SrTiI2 in P-3m1, keeping the SrZrI2 lattice
functional: DFT-PBEsol
⟨dNN⟩: 3.022 Å
average of the 6 shortest interatomic distances from the Ti site: 2.844 Å

hexagonal close-packed La
functional: AM05
volume per atom: 35.1 Å^3/atom
measured: La (Fm-3m): volume 37.03 Å³/atom (diffraction)

cubic TiAl3
functional: DFT-PBEsol
near-Fermi-level density of states (DOS, window half-width ≈ 0.2 eV): 0.579 states/eV per atom
average vF: 5.227 10⁵ m/s
relative energy vs. the C2/m polymorph: -222.3 meV atom⁻¹

Sr2GaSbO6 in P4/mbm
functional: DFT-PBEsol
enthalpy of formation: -2.33 eV atom⁻¹